DySi3O (P-3m1) / r2SCAN+rVV10, from the elastic constants / longitudinal elastic wave velocity of the polycrystalline aggregate 6.51 km s⁻¹ / transverse elastic wave velocity vt of the polycrystalline material 3.83 km s⁻¹ / elastic Debye temperature 479 K
PbTe2 (I4/mcm, #140) / r2SCAN+rVV10 / crystallographic density Dx 7.75 g/cm³ / energy above the lowest-energy combination of other phases 50 meV per atom / cohesive energy of the solid 2.98 eV atom⁻¹ / N(EF) 0.05 per eV per atom
FeNi2 (P4/mmm, #123) / DFT (r2SCAN) / total magnetic moment per atom 1.5 μB/atom; vs observed: FeNi2 (alloy, Fm-3m): saturation moment per atom = 1.444 μB (2 K, SQUID)
TiTaO3N (P21, #4) / r2SCANh / atomic volume 11 Å³ per atom
TaW3C4 (P-6m2) / DFT (r2SCAN) / crystallographic density Dx 15.19 g/cm³ / energy above the lowest-energy combination of other phases 118 meV per atom / cohesive energy of the solid 7.98 eV atom⁻¹ / N(EF) 0.33 per eV per atom
BaCa6Mg3Sn2Si6O24 (P-3, #147), gap: G0W0 / G₀W₀@r2SCAN (remark: may be a smaller cell's indirect gap) / calculated lowest direct QP bandgap (G0W0, before subtracting the exciton binding energy) 6.80 eV
La3In2Ga3O12 (Ia-3d, #230) / DFT (r2SCAN) / B0 149 GPa
Ra6Pt2TlBi (Pmn21, #31) / r2SCAN+rVV10 / ΔEf -0.7 eV atom⁻¹
Ga4SiTe4 (I-4, #82), (210) facet / DFT (r2SCAN) / surface energy 0.5 J/m^2
hexagonal MgB2 / DFT (r2SCAN) / crystallographic density Dx 2.66 g/cm³ / energy above the lowest-energy combination of other phases -29 meV per atom / cohesive energy of the solid 4.88 eV atom⁻¹ / N(EF) 0.22 per eV per atom; vs observed: density = 2.57 g/cm³ (hexagonal, 298 K), cohesive energy = 323.3 kcal/mol (derived from the formation enthalpy)
Rb2BrCl5 (Pmc21, #26), (001) facet / r2SCAN+rVV10 / surface energy 0.2 J/m^2
Al4Si (R-3m, #166) / DFT (r2SCAN) / G-modulus 35 GPa / Young's modulus (Y) 94 GPa
ScAsS (P3m1, #156) / DFT (PBEsol) / calculated Eg 0.0 eV
NaSbO2 (Cc, #9) / r2SCAN+rVV10 / ΔEf -1.6 eV atom⁻¹
BaPt3Zn2 (P6/mmm, #191) / optB86b-vdW / crystallographic density Dx 12.57 g/cm³ / energy above the lowest-energy combination of other phases -66 meV per atom / N(EF) 0.32 per eV per atom
ZrNb3In2C2 (P3m1) / anisotropic Eliashberg theory in r2SCAN / Tc (anisotropic Eliashberg, r2SCAN, any SOC correction included) 0.0 K
RaAu (Pm-3m), (211) surface / DFT (r2SCAN) / work function 2.3 eV
Ga3SiO6 (R-3) / DFT (r2SCAN) / atomic volume 10 Å³ per atom
TlPb2LaSnSe4S (R3m, #160) / DFT (r2SCAN) / atomic volume 30 Å³ per atom
Dy2Ti2O7 (Fd-3m) / DFT (r2SCAN) / atomic volume 12 Å³ per atom
PbTi3O7 (C2/c, #15) / DFT (r2SCAN) / crystallographic density Dx 5.93 g/cm³ / energy above the lowest-energy combination of other phases 73 meV per atom / cohesive energy of the solid 6.25 eV atom⁻¹; vs observed: PbTi3O7 (monoclinic, P21/m): density = 5790 kg/m³
BaN4 (I4/mmm, #139) / DFT (PBEsol) / crystallographic density Dx 3.65 g/cm³ / energy above the lowest-energy combination of other phases 72 meV per atom / N(EF) 0.65 per eV per atom
Co2Si-type Sr2Ge / Boltzmann equation in r2SCAN / directionally averaged lattice thermal conductivity κL at 600 K from the r2SCAN phonon BTE 0.71 W m-1 K-1 / smallest principal value of the lattice thermal conductivity tensor at 600 K from the Boltzmann transport equation with r²SCAN 0.69 W m-1 K-1 / κph anisotropy ratio (max/min, 600 K, r2SCAN-BTE) 1.09 / average frequency-normalised phonon linewidth at 600 K (Boltzmann transport, r2SCAN) 5.70 % / relative coherence contribution to the lattice thermal conductivity at 600 K (BTE, r2SCAN) 34.00 %
Sc3C4 (P4/m, #83), (101) facet / DFT (r2SCAN) / surface energy 1.4 J/m^2